Computed values

Crystal	Space group	System	Functional	Remark	Result	expt.
L10 AuCu	P4/mmm, No. 123	-4.5% biaxial strain in the (100) plane	rev-vdW-DF2	-	density of electronic states g(E) within roughly 0.2 eV on either side of the Fermi level 0.261 states/eV per atom; avg. Fermi velocity v_F 11.78 10⁵ m/s; direction-averaged in-plane stress σ_ip (positive for tension) -3.499 GPa	-
Ba4SbTe2F	I4/mmm	-	PET-MAD-S 1.6+D3(BJ) (machine-learned potential)	-	lowest zone-center optical phonon frequency (negative if imaginary) -108.6 cm⁻¹	-
rhombohedral boron nitride	-	at 3 GPa	optB88-vdW	-	volume per atom 8.4 Å³/atom	BN (F-43m) at ambient pressure: volume = 5.91 Å³/atom (diffraction)
cubic TiTa₄Mo	F4̄3m, No. 216	-	r²SCAN	-	density of electronic states g(E) within roughly 0.2 eV on either side of the Fermi level 1.296 states/eV per atom; arithmetic mean of the Voigt and Reuss shear moduli 50.43 GPa; Young's modulus E in the Hill approximation 138.6 GPa; C11 251.8 GPa; C12 149.8 GPa; C44 50.06 GPa	-
orthorhombic AlBiTe	Cmc2₁, No. 36	on the lattice of AlBiSe	GGA-PBEsol	-	density of electronic states g(E) within roughly 0.2 eV on either side of the Fermi level 0.229 states/eV per atom	-
Cd3BeTe4	R3m	-	GGA-PBEsol	-	directional harmonic mean hole mass ⟨1/m_h*⟩⁻¹ 0.196 m0	-
monoclinic C₅F₂BrI₂N	P2₁/c, No. 14	-	LDA	-	enthalpy of formation -0.31 eV per atom	-
Ba5P4	Cmce	-	SevenNet-0+D3(BJ) (machine-learned potential)	-	volume per atom 31.7 Å³/atom	Ba5P4 (Pnma): volume = 32.10 Å³/atom (diffraction)
tetragonal Ni₅GaP	P4/mmm, No. 123	-1.6% biaxial strain in the (100) plane	HSE	-	volume per atom 11.0 Å³/atom	-
rhombohedral CsFeF₆	R3̄m, No. 166	-	r2SCAN+SOC	-	maximum spin magnetic moment on a single atom 2.510 μ_B; magnitude of the largest atomic orbital magnetic moment 0.002 μ_B	-
TiWAl10	P312	+1% biaxial strain in the (0001) plane	rVV10	-	computed bandgap 0.00 eV	-
CsBrCl2	P63/mmc	-	HSE	-	computed bandgap 3.99 eV	-
tetragonal ScZr₄TiPb₄	P4/m, No. 83	-	r2SCAN+SOC	-	computed bandgap 0.00 eV	-
tetragonal TmMn₂Sn₂	I4/mmm, No. 139	-	PET-OMat-S (machine-learned potential)	-	lowest zone-center optical phonon frequency (negative if imaginary) 63.85 cm⁻¹	-
orthorhombic Co₅Ge	Cmmm, No. 65	-	GGA-PBEsol	-	enthalpy of formation -0.07 eV per atom	-
Na2InScSe4	I-4	on the lattice of Na2InGaSe4	r²SCAN	-	computed direct gap E_g,dir 2.902 eV	-
güggenite (MgCu₂O₃)	-	-0.5% uniaxial strain along [100]	r²SCAN	-	first-shell Cu bond distance (max.) 2.011 Å; average transverse strain 0.180 %	-
tetragonal NbAg₅Zn₄	P4/mmm, No. 123	-	r²SCAN	-	ρ 9.332 g cm⁻³; mean nearest-neighbor separation 2.770 Å; cell length a 2.852 Å; c-axis lattice parameter 19.55 Å; average distance from the Nb site to its 12 nearest neighbors 2.935 Å	-
tetragonal Ti₃HfCN₃	P4/mmm, No. 123	+1.5% uniaxial strain along [110]	PET-OMat-S (machine-learned potential)	-	strain energy 2.755 meV per atom; uniaxial tensile stress (negative in compression) 5.663 GPa	-
monoclinic Mg₃CdPbSeTe₄	Cm, No. 8	-	LDA	doubtful	electron effective mass 0.52 m0	-
orthorhombic C₂Cl₄N₃P	Cmcm, No. 63	-3% uniaxial strain along [001]	rVV10	-	volume per atom 18.5 Å³/atom	-
Ba2AgIn7	P-4m2	-	r²SCAN	-	density of electronic states g(E) within roughly 0.2 eV on either side of the Fermi level 0.361 states/eV per atom	-
CaTiGe2O7	C2	-	rigid-ion Morse (force field)	-	volume per atom 12.7 Å³/atom	-
cubic RhCo₃N	Pm3̄m, No. 221	-	PET-OMat-S (machine-learned potential)	-	arithmetic mean of the Voigt and Reuss shear moduli 97.56 GPa; Young's modulus E in the Hill approximation 251.5 GPa; C11 346.7 GPa; C12 124.3 GPa; C44 89.41 GPa; Poisson's ratio (Hill) 0.289	-
COS	R3m	-	vdW-DF2	-	C33 35.38 GPa; C44 2.23 GPa; Poisson's ratio (Hill) 0.298	-
rhombohedral PbSrAsBr	R3m, No. 160	on the lattice of PbSrPBr	rev-vdW-DF2	-	computed bandgap 1.31 eV	-
Ga3Al2P4Sb	R3m	-	HSE	-	computed bandgap 0.68 eV	-
Li2GeSe3	Cc	-	LDA	doubtful: it includes the strain energy of another functional's geometry	enthalpy of formation -0.76 eV per atom	-
tetragonal Y₂SiCrO₈	I4̄, No. 82	at 2 GPa	GGA-PBEsol	-	volume per atom 11.0 Å³/atom	-
Cd3Mg3S4Se2	C2/m	-	MACE-MPA-0+D3(BJ) (machine-learned potential)	-	bulk modulus B 75 GPa	-
GdCuO3	R-3c	-	r²SCAN	-	volume per atom 10.8 Å³/atom	-
Zr4ZnC2Bi	P-6m2	+1% biaxial strain in the (10-10) plane	r²SCAN	-	density of electronic states g(E) within roughly 0.2 eV on either side of the Fermi level 0.531 states/eV per atom; strain energy 2.198 meV per atom; direction-averaged in-plane stress σ_ip (positive for tension) 1.993 GPa	-